When Al<sub>2</sub>GaN<sub>2</sub>P (P2<sub>1</sub>) (+1% uniaxial strain along [100]) is calculated with PET-OMAD-S (machine-learned potential), the volume per atom is 13.4 Å3/atom.

We ran PET-OMat-S (machine-learned potential) on Rh<sub>2</sub>FeCuF<sub>12</sub> (P-1) and found that its volume per atom is 12.6 Å3/atom.

When cubic MoCaO<sub>3</sub> (at 3 GPa) is calculated with PBE, the volume per atom is 12.2 Å3/atom. Experiment gives MoCaO3 (Pnma) at ambient pressure a volume of 11.84 Å³/atom (diffraction).

We ran LDA on CrNb<sub>3</sub>Hf<sub>3</sub>N<sub>7</sub> (Cm) (+0.75% biaxial strain in the (010) plane) and found that its volume per atom is 10.6 Å3/atom.

When Zn4SSeTe2 (Amm2) is calculated with PET-MAD-S 1.6+D3(BJ) (machine-learned potential), the volume per atom is 24.3 Å3/atom.

We ran r2SCAN on ordered Ga<sub>0.5</sub>Al<sub>0.5</sub>P (P3m1) (+1.6% uniaxial strain along [0001]) and found that its volume per atom is 20.6 Å3/atom.

We ran PBEsol on Ni<sub>2</sub>FeO<sub>4</sub> (Fd-3m) (remark: doubtful) and found that its volume per atom is 9.1 Å3/atom.

When In<sub>3</sub>AsSb<sub>2</sub> (P3m1) is calculated with PBE, the volume per atom is 34.2 Å3/atom.

When SnZrCa<sub>2</sub>O<sub>6</sub> (Pmm2) is calculated with PBE, the volume per atom is 14.1 Å3/atom.

We ran PBE on Co<sub>2</sub>PrTb<sub>2</sub>Ge<sub>3</sub> (Cmcm) and found that its volume per atom is 19.9 Å3/atom.

When PbCdSeTe (Pmm2) is calculated with PET-OMat-S+D3(BJ) (machine-learned potential), the volume per atom is 37.2 Å3/atom.

When TaTiBa<sub>2</sub>O<sub>6</sub> (P4/mmm) (-1.2% biaxial strain in the (100) plane) is calculated with PBEsol, the volume per atom is 13.0 Å3/atom.

When diamond-cubic germanium is calculated with PET-OMAD-S (machine-learned potential), the volume per atom is 22.8 Å3/atom. Experimentally, it has a volume of 22.63 Å³/atom (diffraction).

When Mg2ScNbO6 (P4/mmm) is calculated with MACE-MPA-0 (machine-learned potential), the volume per atom is 12.9 Å3/atom.

We ran SevenNet-0 (machine-learned potential) on MgGe<sub>2</sub>O<sub>5</sub> (P-1) and found that its volume per atom is 10.5 Å3/atom.

When trigonal elemental selenium is calculated with PW91, the volume per atom is 28.6 Å3/atom. In the lab, it shows a volume of 27.10 Å³/atom (diffraction).

When Ag<sub>2</sub>O (disilver oxide) (Fm-3m) is calculated with PET-OMAD-S (machine-learned potential), the volume per atom is 14.9 Å3/atom. When Ag2O (Pn-3m) is measured, the volume is 17.98 Å³/atom (diffraction).

When Hg5SeTe4 (Cm) is calculated with PET-OMat-S+D3(BJ) (machine-learned potential), the volume per atom is 34.0 Å3/atom.

When α-gallium sesquioxide is calculated with PET-OMat-S (machine-learned potential), the volume per atom is 10.1 Å3/atom. When Ga2O3 (C2/m) is measured, the volume is 10.44 Å³/atom (273 K, diffraction).

We ran PBE on γ-dimagnesium silicate and found that its volume per atom is 9.7 Å3/atom. As measured, Mg2SiO4 (Fd-3m) has a volume of 9.36 Å³/atom (diffraction).

When manganese metatitanate-II (-1.5% biaxial strain in the (0001) plane) is calculated with rigid-ion Morse (force field), the volume per atom is 10.6 Å3/atom. In experiments on unstrained MnTiO3 (R-3), the volume is 10.89 Å³/atom (diffraction).

When ordered Cd<sub>0.2</sub>Zn<sub>0.8</sub>S (I-4m2) (+2% biaxial strain in the (110) plane) is calculated with PET-MAD-S 1.6 (machine-learned potential), the volume per atom is 20.9 Å3/atom.

When wurtzite cadmium(II) telluride is calculated with PBEsol, the volume per atom is 34.4 Å3/atom. As measured, CdTe (F-43m) has a volume of 34.01 Å³/atom (diffraction).

When W4S7Te (P3m1) (+1.5% uniaxial strain along [11-20]) is calculated with PBE+D3(BJ), the volume per atom is 18.3 Å3/atom.